B-type Y2O3, neutral V_Y (site 2 of 3), 30-atom simulation cell | DFT (PBE) | total spin moment per cell: 3 μB | largest on-site spin moment: 0.615 μB
Sb2STe2 in R3m, sheet, 2 layers thick | PBE+D3(BJ) (remark: doubtful) | valence band maximum below the vacuum level: 4.25 eV
In2GaAs2Sb in P3m1 | MACE-MPA-0 (machine-learned potential) | mean atomic volume: 30.0 Å³ per atom
ordered Sn0.5Si0.5O2 in Cmmm, Bi_Sn, site fraction 1/4 | DFT (PBEsol) (remark: doubtful) | total spin moment per cell: 0.250 μB | largest on-site spin moment: 0.057 μB
AgPtGa8 in C222 | DFT (PBEsol) | mean atomic volume: 17.8 Å³ per atom
zinc blende BeSe in F-43m | PBE0 | calculated largest eigenvalue gap in the neighborhood of the Fermi level: 4.215 eV | calculated gap between the highest occupied and lowest unoccupied levels: 4.215 eV; vs expt.: band gap 4.2 eV
wurtzite BN(11-20) surface, 5.1 Å thick film | revPBE | calculated E_gap: 3.98 eV; vs expt.: bulk BN (P63/mmc): optical gap 5.96 eV (deep-UV photoluminescence)
TaW3GeSi7 in Cm, neutral W vacancy (site 1 of 3), 36-atom cell, from the pure elements | r²SCAN+SOC (remark: doubtful: it includes the strain energy of another functional's geometry) | ΔE_f: 3.70 eV
PtNiSi2(110) surface in P4mm, 9.2 Å thick film | DFT (PBEsol) | ⟨d_NN⟩: 2.343 Å | slab thickness between the outermost nuclei: 7.106 Å | minimum distance between any two atoms: 2.277 Å
NbSnPtS6 in Cm | PBE+D3(BJ) | average interlayer spacing: 5.644 Å
SnSi5(010) surface in Imm2, hydrogen-terminated film, 17.8 Å thick | DFT (PBEsol) | surface formation energy with respect to the bulk and H2 molecules: 0.187 J/m2
BiSbSeTe2, sheet | HSE06 hybrid DFT | calculated E_gap: 1.10 eV